Computed values

r2SCAN+U run on O3 V1 Y1 (space group P21/c, no. 14) finished: formation energy per atom = -3.3 eV atom⁻¹
DFT-r2SCAN run on Bi1 Ca5 Sn2 (space group I4/mcm, no. 140) finished: formation energy per atom = -0.9 eV atom⁻¹
PBE0 run on Hg2 Pt1 (space group P4/mmm, no. 123) finished: formation energy per atom = -0.2 eV atom⁻¹; vs measured: formation enthalpy = -5.5 kcal/mol
DFT-r2SCAN run on Ca5 Ge2 Sb1 (space group I4/mcm, no. 140) finished: formation energy per atom = -0.9 eV atom⁻¹
r2SCAN+rVV10 run on K6I2Br3 (space group C2/m) finished: formation energy per atom = -1.7 eV atom⁻¹
r2SCAN+rVV10 run on Ba3 N1 Pt1 (space group P21/m, no. 11) finished: formation energy per atom = -0.6 eV atom⁻¹
B3LYP run on spinel ZnFe2O4 (space group Fd-3m) finished: formation energy per atom = -1.7 eV atom⁻¹; vs measured: formation enthalpy = -1169.4 kJ/mol
PBE0 run on Gd1 Pt1 (space group Pnma, no. 62) finished: formation energy per atom = -1.3 eV atom⁻¹; vs measured: formation enthalpy = -218.6 kJ/mol (powder, direct synthesis calorimetry)
r2SCAN0 run on Ti3SiC2 (space group P63/mmc) finished: formation energy per atom = -1.0 eV atom⁻¹
DFT-r2SCAN run on Sm3TlC (space group Pm-3m) finished: formation energy per atom = -0.5 eV atom⁻¹
r2SCAN+rVV10 run on As1 N4 Sr8 (space group F-43m, no. 216) finished: formation energy per atom = -0.8 eV atom⁻¹
DFT-r2SCAN run on Al2 Si2 Y3 (space group Immm, no. 71) finished: formation energy per atom = -0.7 eV atom⁻¹
DFT-r2SCAN run on Ca8 In2 Zn1 (space group Immm, no. 71) finished: formation energy per atom = -0.2 eV atom⁻¹
r2SCAN+rVV10 run on K6 O2 Rb1 (space group P-1, no. 2) finished: formation energy per atom = -0.8 eV atom⁻¹
DFT-r2SCAN run on MgZn2-type SmRe2 finished: formation energy per atom = -0.1 eV atom⁻¹
r2SCAN+rVV10 run on Ba4 I5 Mn2 S4 (space group C2, no. 5) finished: formation energy per atom = -1.8 eV atom⁻¹